| Crystal | Space group | System | experimental value | Theory | Remark | Result |
|---|---|---|---|---|---|---|
| S1 Te3 Ti2 | No. 6 | two-dimensional (2D) nanosheet, 1 layer | - | r2SCAN+rVV10 | - | calculated Eg 0.00 eV |
| (10-10)-oriented La2 Sr1 surface | No. 164 | 9.8 Å film | - | r2SCAN+SOC | - | calculated Eg 0.00 eV |
| Mo1 Se4 W1 | No. 160 | neutral Mo vacancy defect, 24-atom cell, from the pure elements | - | rVV10 | - | energy of formation 4.59 eV |
| Cu2SiS3 | Imm2 | - | - | HSE12 | - | average volume per atom 17.8 Å^3/atom |
| Al3 Cu1 Nb2 | No. 194 | - | - | GGA-PBEsol | - | calculated Eg 0.00 eV |
| Ga2 Ni9 Zn1 | No. 123 | - | - | GGA-PBEsol | - | N(E) within ~0.4 eV of EF 1.098 states/eV per atom; spin polarization near the Fermi level -28.73 %; largest local spin magnetic moment μ_spin 0.378 μB |
| Ge1 Ta1 Ti1 | No. 157 | Nb dopant on a Ti site, 1 in 9 | - | GGA-PBEsol | - | N(E) within ~0.4 eV of EF 0.804 states/eV per atom |
| (110)-oriented zircon-type ScAsO4 surface | No. 141 | 4.8 Å film | - | GGA-PBEsol | - | calculated Eg 3.26 eV |
| MgAuBiTe3 | P21/m | (110) surface, 7.8 Å film | - | HSE12s | - | electron affinity 3.87 eV |
| Al3 Co1 | No. 63 | neutral Co vacancy defect, 24-atom cell, Al-rich | - | HSE06 | doubtful: it includes the strain energy of another functional's geometry | energy of formation 0.49 eV |
| Pb2 Se1 Te1 | No. 123 | Br dopant on a Se site (site 1 of 2), 1 in 6 | undoped PbSe0.5Te0.5 (alloy, Fm-3m): band gap = 0.3 eV (300 K, optical gap) | HSE06 | doubtful | calculated largest spacing between adjacent energy levels near the Fermi level 0.578 eV |
| Rh5Pt | P4/mmm | - | - | r²SCAN | - | ΔEf -0.01 eV per atom |